Calculated properties

LaCoGe3 (space group I4mm) / BEEF-vdW / magnetic moment: 0.00 μB/atom
MgCu2-type GdAl₂ / vdW-DF3-opt2 / magnetic moment: 2.45 μB/atom [observed: saturation moment per atom = 2.32 μB (C15)]
D022 TaPd3 (space group I4/mmm) / vdW-DF-cx / magnetic moment: 0.00 μB/atom
rock salt niobium monocarbide (space group #225) / BEEF-vdW / magnetic moment: 0.00 μB/atom
Ba₂Cu₃O₄Cl₂ (space group #139) / RPBE (remark: in its own antiferromagnetic order) / magnetic moment: 0.00 μB/atom
iron(II) oxide (space group #225) / PBE+U (remark: in its own antiferromagnetic order) / magnetic moment: 0.00 μB/atom
β-dimolybdenum nitride / RPBE / magnetic moment: 0.00 μB/atom
rutile CrO2 (space group P42/mnm) / PBE+D3 / magnetic moment: 0.67 μB/atom [observed: saturation moment per atom = 0.677 μB (extrapolated to 0 K)]
molybdenum sesquisulfide (space group #11) / vdW-DF-cx / magnetic moment: 0.00 μB/atom
CoNb2O6 (space group Pbcn) / PBE+D3 (remark: D3 may have made this false) / magnetic moment: 0.33 μB/atom
CeCoIn₅ (space group #123) / HSEsol (remark: in its own antiferromagnetic order) / magnetic moment: 0.00 μB/atom
Mn15Si26 (space group I-42d) / PBEsol / magnetic moment: 0.00 μB/atom
CsCl-type YIr / PBEsol / magnetic moment: 0.00 μB/atom
cerium monosilicide (space group #62) / PBEsol / magnetic moment: 0.27 μB/atom [observed: saturation moment per atom = 0.875 μB (orthorhombic FeB-type, single crystal)]
eta-Ti₄Ni₂O / PBE (remark: in its own antiferromagnetic order) / magnetic moment: 0.00 μB/atom
V4O7 (space group P-1) / r²SCAN+D3 / magnetic moment: 0.55 μB/atom